Computed values

C13H12Cl2N2OZn (P-1) was studied in rVV10 (remark: doubtful: the cell isn't fully relaxed), where its theoretical band gap equals 2.07 eV. BaYLiSSe2 (#63) was studied in hybrid DFT (HSE06), where its theoretical band gap equals 2.42 eV. Within hybrid DFT (HSE06), Ti3HfC4 (Cmmm) (-1% biaxial strain in the (001) plane) is found to have a theoretical band gap of 0.00 eV. In the lab, unstrained AlN (wurtzite, P63mc) shows a band gap of 6.2 eV (300 K, direct). B1 AlN (-1% uniaxial strain along [110]) was studied in DFT (r2SCAN), where its theoretical band gap equals 5.55 eV. Cs2LiYI6 (#225) (+1% uniaxial strain along [110]) was studied in DFT (r2SCAN), where its theoretical band gap equals 3.44 eV. ordered Mg0.25Hg0.25Zn0.5Te0.25Se0.75 (#8) was studied in DFT (r2SCAN), where its theoretical band gap equals 1.30 eV. Within DD-r2SCANH, C17H10N5O8Te4 (P-1) (remark: doubtful: the k-mesh, or the interpolation on it, may be too coarse) is found to have a theoretical band gap of 1.39 eV. Cu2ZnSnS2Se2 (#42) was studied in DFT-PBEsol, where its theoretical band gap equals 0.00 eV. Within DFT-PBEsol, RePd12 (#204) is found to have a theoretical band gap of 0.00 eV. Within hybrid DFT (HSE06), TaSi3CGe3 (#156) is found to have a theoretical band gap of 0.00 eV. HfTiSnS6 (#156) was studied in AK13, where its theoretical band gap equals 0.99 eV. Measurements on unstrained Sr2SnO4 (Cmce) find an optical gap of 4.6 eV (roughly, at an unstated temperature, by optical absorption). Sr2SnO4 (#138) (+3.6% biaxial strain in the (001) plane) was studied in LC-ωPBE, where its theoretical band gap equals 9.64 eV. Within hybrid DFT (HSE06), Sc2Pt6B (#225) is found to have a theoretical band gap of 0.00 eV. Within HSE06@PBE, ordered GaSe0.625S0.375 (#156) is found to have a theoretical band gap of 1.98 eV. Within rVV10, 2H-TaS2 (#194) (+1.2% uniaxial strain along [1-100]) is found to have a theoretical band gap of 0.00 eV. Fe3PtNi2 (P3m1) was studied in HISS, where its theoretical band gap equals 0.00 eV.